Calculated properties

According to r²SCAN, MnAl2GeO6 (R3) has an average electron effective mass of 0.38 m_e.
At the LDA level, hexagonal NiRbCsC2 (P-6m2, No. 187) (remark: doubtful) shows an average electron effective mass of 0.28 m_e.
At the MS0 level, monoclinic SnMgNa2SSe3 (Cm, No. 8) shows an average electron effective mass of 0.31 m_e.
According to PBEsol+D3(BJ), trigonal BiOF (P3m1, No. 156) has an average electron effective mass of 1.70 m_e.
At the MVS level, triclinic C14H16N2O6 (P-1, No. 2) (at 4 GPa) (remark: doubtful) shows an average electron effective mass of 3.59 m_e.
According to GGA-PBEsol, FeSi2 (Cmce) (+3% biaxial strain in the (100) plane, other dimensions held) (remark: doubtful: two programs disagree under PBEsol) has an average electron effective mass of 3.49 m_e.
At the r²SCAN level, orthorhombic ordered HfSn0.5Ge0.5O4 (Cmmm, No. 65) (on the lattice of Hf2TiGeO8) shows an average electron effective mass of 0.39 m_e.
At the rVV10 level, monoclinic C34H16 (P2_1/c, No. 14) (-2.25% biaxial strain in the (001) plane) shows an average electron effective mass of 1.15 m_e.
According to GGA-PBEsol, cubic Zn4CoY (F-43m, No. 216) has an average electron effective mass of 0.89 m_e.
At the AM05 level, tetragonal NbLi3O4 (I-42m, No. 121) shows an average electron effective mass of 2.81 m_e.
At the BLYP level, tetragonal CdKCl2Br (P4/mmm, No. 123) shows an average electron effective mass of 0.19 m_e.
According to AM05, Cd2HgZn2Te5 (I-4m2) has an average electron effective mass of 0.05 m_e.
According to LDA, rhombohedral CuRbF6 (R-3m, No. 166) (on the lattice of RbAgF6) has an average electron effective mass of 3.98 m_e.
According to MS2, tetragonal ZnPdC4N4 (P4_2/mcm, No. 132) (at 3 GPa) has an average electron effective mass of 1.45 m_e.
According to GGA-PBEsol, Sr3Al2O6 (I4/mmm) (+2.4% biaxial strain in the (100) plane, other dimensions held) has an average electron effective mass of 0.50 m_e.
At the r2SCAN+D3(BJ) level, monoclinic C4Se6 (P2_1/c, No. 14) (at 2 GPa) (remark: doubtful) shows an average electron effective mass of 1.23 m_e.
According to r²SCAN, Ag2CdGeSSe3 (Cm) has an average electron effective mass of 0.08 m_e.
According to rVV10, triclinic C4H20B4Cl2N2O6 (P-1, No. 2) (at 3 GPa) (remark: doubtful) has an average electron effective mass of 9.08 m_e.
According to GGA-PBEsol, triclinic TiCaK2Se4 (P1, No. 1) (remark: doubtful) has an average electron effective mass of 1.52 m_e.
At the r2SCAN+D3(BJ) level, tetragonal B7NAs6 (I-4m2, No. 119) shows an average electron effective mass of 0.32 m_e.
Experimentally, CdSe (F-43m) has an electron mass of 0.119 m_e (film, doped, 10.5 nm, 4.2 K, cyclotron resonance). At the GGA-PBEsol level, zinc-blende CdSe (+1.6% biaxial strain in the (110) plane) shows an average electron effective mass of 0.05 m_e.
At the GGA-PBEsol level, monoclinic YSO (Cm, No. 8) (remark: doubtful) shows an average electron effective mass of 1.77 m_e.
According to rVV10, rhombohedral CAtN (R3m, No. 160) (on the lattice of CIN) (remark: doubtful) has an average electron effective mass of 0.90 m_e.
At the WC level, Cs2Sb2TeSe3 (P1) shows an average electron effective mass of 0.64 m_e.
At the r²SCAN level, monoclinic SnTi2Ca2O8 (C2/m, No. 12) (+1.5% uniaxial strain along [001]) (remark: doubtful) shows an average electron effective mass of 2.18 m_e.
According to MS-PBEl, monoclinic Cs2H2Te (C2/c, No. 15) (-1% biaxial strain in the (010) plane) has an average electron effective mass of 0.63 m_e.
At the GGA-PBEsol level, cubic BiHgBaK (F-43m, No. 216) shows an average electron effective mass of 0.17 m_e.
According to GLLB-SC, a 2D sheet of SnS2 (-1.2% biaxial strain in its plane) has an average electron effective mass of 0.39 m_e.
At the vdW-DF2 level, tetragonal Al2Ba2O5 (P4/mmm, No. 123) shows an average electron effective mass of 0.40 m_e.
According to HSE06, delafossite GaCuO2 (+1.5% uniaxial strain along [11-20]) has an average electron effective mass of 0.46 m_e.
According to optB86b-vdW, CaGeAs2 (I-42d) (remark: doubtful: the gap is so narrow that the bands may be inverted) has an average electron effective mass of 0.41 m_e.
According to r2SCAN+D3(BJ)-ATM, orthorhombic CaSO (Imm2, No. 44) has an average electron effective mass of 0.49 m_e.